First-principles data

compound	space group	system	expt.	method	average volume per atom [Å³ per atom]
Co2 Ni2 Pt5	#12	-	-	r²SCAN	14
PbCd3Si2O9	P21/c	-	-	r²SCAN	13
Ge11 Sc16 Te1	#81	-	-	r²SCAN	20
Au12 Ba2 Ge7	#147	-	-	r²SCAN	21
LaInSb	P4/nmm	no spin	-	r²SCAN+rVV10	32
Hf1 Te1 V1	#129	-	-	r²SCAN+rVV10	22
Cu1 Ni1 Si1	#194	-	-	r²SCAN	11
Cs1 Cu1 Pd3 Se4	#156	-	-	r²SCAN+rVV10	31
Au3 Cu1 La2	#44	-	-	r²SCAN	24
K3Na2Ag3Sn4O12	C2/m	-	-	r²SCAN	14
Ac2 La1 N6 V2	#139	-	-	r²SCAN	15
MoOF4	I4	-	MoOF4 (P21/c): volume 15.25 Å³/atom (diffraction)	r²SCAN+rVV10	13
O20 Sn3 Ta7	#9	-	-	r²SCAN	13
Sr3Pt2Sb2IF	R3m	-	-	r²SCAN+rVV10	28
Cs1 Hf4 N1 O7	#15	-	-	r²SCAN	18
Li3IrPd4Cd4In4	P4/mmm	-	-	r²SCAN+rVV10	17
Al9 Ba1 Co2	#191	-	-	r²SCAN	18
B1 In1 Li2 S4	#7	-	-	HSE06	19
Ni2 Pd1 Ta1	#11	-	-	r²SCAN	13
In1 S2	#164	-	-	optB86b-vdW	21
Ag1 Cs1 F12 H8 N2 Zn4	#6	-	-	r²SCAN	10
Al7 Cu16 In8 S32 Tc1	#81	-	-	r²SCANh	20
Ti6ZnAl	P-6m2	-	-	r²SCAN	16
Al31 As31 At1 Cu1	#160	-	-	r²SCANh	23
Ba4 La1 O5	#79	-	-	r²SCAN	20
Au4 Hf4 Re3 Ta6 Ti2	#65	-	-	GGA-PBEsol	18
platinum digermanide	#58	-	volume 17.39 Å³/atom (diffraction)	r²SCAN	18
Pt2 Rh1	#164	-	-	r²SCAN+rVV10	15
Hf1 Ni2 Pt1	#63	-	-	r²SCAN	14
rubidium perchlorate	#141	-	RbClO4 (Pnma): volume 16.82 Å³/atom (diffraction)	r²SCAN+rVV10	16
Na3LuF6	Ia-3	-	-	r²SCAN	15
Ag1 Te4 Th1 Y1	#157	-	-	r²SCAN+D4	35